Computed values

Al3As2Sb in Imm2; DFT (PBEsol); volume 24.8 Å³/atom
AlRh in #141; SG4; volume 13.6 Å³/atom
Fr2SeS2 in #36; PET-MAD-S 1.6+D3(BJ) (machine-learned potential); volume 36.5 Å³/atom
Zn3Sn in #166; r2SCAN meta-GGA; volume 18.4 Å³/atom
YGa in #63; DFT-LDA; volume 22.4 Å³/atom; vs measured: volume = 23.79 Å³/atom (diffraction)
Tl3TaS4 in I-43m; DFT (PBEsol); volume 27.4 Å³/atom; vs measured: volume = 28.20 Å³/atom (diffraction)
NbIrCo2 in #123, (110) in-plane biaxial strain of -0.8%; HSEsol; volume 12.2 Å³/atom
MgTlInCl4 in Cm; PET-OMat-S (machine-learned potential); volume 28.7 Å³/atom
Li2BaCaAs2 in P-3m1; r2SCAN meta-GGA; volume 23.6 Å³/atom
Sn4SiGe3 in Pmm2; DFT (PBEsol); volume 28.1 Å³/atom
Ni5AuSn6 in #148, (0001) in-plane biaxial strain of -1.5%; HSE06 hybrid DFT; volume 17.6 Å³/atom
HfAuAl in #216; r2SCAN meta-GGA; volume 20.3 Å³/atom
V2Se in #129; HSE06+D3(BJ); volume 14.2 Å³/atom
Ba2Bi2O2Te3 in #12; MACE-MPA-0 (machine-learned potential); volume 31.5 Å³/atom
ordered Cd0.6Hg0.4Se in #160, (10-10) in-plane biaxial strain of +0.5%; r2SCAN meta-GGA; volume 29.3 Å³/atom
ε-indium monoselenide in #187, uniaxial strain ε = +0.8% along [0001]; HSE06+D3; volume 30.3 Å³/atom